Formula & Space group & System & Functional & Average volume per atom [Å³ per atom] & expt. \\
\hline
orthorhombic Fe5Ir & Cmmm & under an applied pressure of 2.5 GPa & r2SCAN & 12.2 & - \\
tetragonal molybdenum monoboride & - & - & MACE-MPA-0 (machine-learned potential) & 10.4 & volume 10.23 Å³/atom (diffraction) \\